Simulation summary

formula, symmetry, case, theory, remark, result, measured
Hf2TiO5, Cmc2_1, -, r²SCAN, -, calculated band gap 0.46 eV, -
Fe2Pd3Ni3, Pm, under biaxial strain of +1.5% in the (001) plane, AM05, -, calculated band gap 0.00 eV, -
Nb3MoC4, I4/mmm, -, HSE, -, elastic constant C33 727.6 GPa; elastic constant C44 184.0 GPa; Poisson's ratio (Hill average) 0.237; longitudinal speed of sound in a polycrystal 8.805 km/s; transverse speed of sound in a polycrystal 5.170 km/s; elastic Debye temperature 771.9 K, -
CuCNTe, P63mc, -, GGA-PBEsol, -, transverse speed of sound in a polycrystal 1.899 km/s; elastic Debye temperature 224.1 K, -
PbZn5Se2Te4, P3m1, -, PET-OMat-S (machine-learned potential), -, formation energy -0.47 eV/atom, -
MnBr3, R-3, nonmagnetic calculation, LDA, -, energy relative to the ferromagnetic start 626.5 meV per Mn atom, -
Ca2PdCuP2, P-6m2, -, LDA, -, volume 18.2 Å³/atom, -
OsAlO4, P2_1/c, -, r²SCAN, -, density 7.876 g/cm³; mean distance to the nearest neighbour 1.902 Å; lattice constant a 5.331 Å; lattice constant b 4.490 Å; lattice constant c 5.378 Å; β of the conventional cell 112.9 °, -
hexagonal K3Bi, P6_3/mmc, pressure: 1 GPa, PET-OMAD-S+D3(BJ) (machine-learned potential), -, volume 37.7 Å³/atom, K3Bi (P63/mmc) at ambient pressure: volume = 45.17 Å³/atom (diffraction)
Hf5C4O, R-3m, with the lattice vectors of Ti5C4O, MACE-MPA-0 (machine-learned potential), -, elastic constant C44 323.2 GPa; Poisson's ratio (Hill average) 0.290; longitudinal speed of sound in a polycrystal 7.534 km/s; transverse speed of sound in a polycrystal 4.096 km/s; elastic Debye temperature 628.3 K, -
beta-WO3, Pbcn, pressure: 8 GPa, r²SCAN, doubtful: the result may have an error that comes from the set-up or the analysis, hole mass (harmonic mean over directions) 2.092 m_e, -
C24H56BiI9N4, P-1, -1.5% strain applied along the [010] axis, GGA-PBEsol, doubtful, hole mass (harmonic mean over directions) 3.301 m_e, -
MoIrAu, P2_1/m, -, r2SCAN+rVV10, -, volume 15.3 Å³/atom, -
BaCdS2O8, R-3, -, HSE06+BSE, -, binding energy of the lowest direct exciton 1.062 eV; refractive index at 589 nm with excitons 1.724, -
BaLuMn2O6, P4/mmm, -, PBEsol+U, -, magnetic moment 0.69 μB/atom, -
CsNa2Sb, R-3m, -, GGA-PBEsol, -, elastic Debye temperature 161.7 K, -
Ba3Gd2Se6, I4/mmm, -, GGA-PBEsol, -, electron effective mass 0.91 m_e, -
CeYNi2Bi2, P-4m2, -, PET-OMat-S (machine-learned potential), -, shear modulus (Hill average) 43.68 GPa; Young's modulus (Hill average) 110.2 GPa; elastic constant C11 132.1 GPa; elastic constant C12 61.96 GPa; elastic constant C13 36.33 GPa; elastic constant C33 160.1 GPa, -
ZrPtS4, P2/m, under biaxial strain of +2% in the (100) plane, LDA, -, hole mass (harmonic mean over directions) 0.685 m_e, -
HfTi2Pt4Sb4, Aem2, -, GGA-PBEsol, doubtful: it relaxed to a cell whose proportions differ from the given one's by over 8%, hole mass (harmonic mean over directions) 0.491 m_e; energy relative to the I-42m order -3.422 meV/atom, -
Cs2SiH6, Fm-3m, +1% strain applied along the [001] axis, MS2, -, "energy relative to the unstrained cell -0.028 meV/atom; uniaxial stress, positive in tension 0.208 GPa", -
Nb3Ru2Mo4, P-3m1, -, HSE, doubtful, density of states within about 0.2 eV of the Fermi level 0.755 states/eV per atom, -
Ti3Pd2PtIn3, P-62m, +2.4% strain applied along the [0001] axis, PET-OMat-S (machine-learned potential), -, "energy relative to the unstrained cell 0.646 meV/atom; uniaxial stress, positive in tension 0.557 GPa", -
ScBr2I, C2/m, under biaxial strain of +2.4% in the (001) plane, RS-DDH, -, calculated smallest direct gap 4.610 eV, -
Sc10FeRu, P-1, -, GGA-PBEsol, -, lattice constant a 5.746 Å; lattice constant b 6.483 Å; lattice constant c 7.704 Å; density 4.004 g/cm³; mean distance to the nearest neighbour 2.740 Å, -
RuAlO3, R-3, -, GGA-PBEsol, -, formation energy -1.89 eV/atom, -
NaNbS2, P-6m2, under biaxial strain of -2% in the (0001) plane, HLE17, -, calculated smallest direct gap 1.532 eV, -
TiSnSSe3, Cm, +1% biaxial strain in the (100) plane, r2SCAN+D3(BJ), -, "density of states within about 0.2 eV of the Fermi level 0.258 states/eV per atom; energy relative to the unstrained cell 1.391 meV/atom; mean in-plane stress, positive in tension 0.937 GPa", -
Ru5Co2Ni, R-3m, -, r²SCAN, -, lattice constant a 4.188 Å; lattice constant c 20.56 Å; density 10.87 g/cm³; mean distance to the nearest neighbour 2.521 Å, -
kotulskite (PdTe), P6_3/mmc, -, MACE-MPA-0 (machine-learned potential), -, bulk modulus 88 GPa, -
double perovskite Sr2AlSbO6, -, -, GW (G0W0@PBE), -, calculated smallest direct gap 4.330 eV, -
ordered Ga0.2Al0.8As0.8Sb0.2, Imm2, "+1.5% (001) biaxial strain, out-of-plane dimension fixed", HSE, -, mean distance to the nearest neighbour 2.511 Å; shortest distance from As to its first shell of neighbours 2.495 Å; longest distance from As to its first shell of neighbours 2.507 Å, -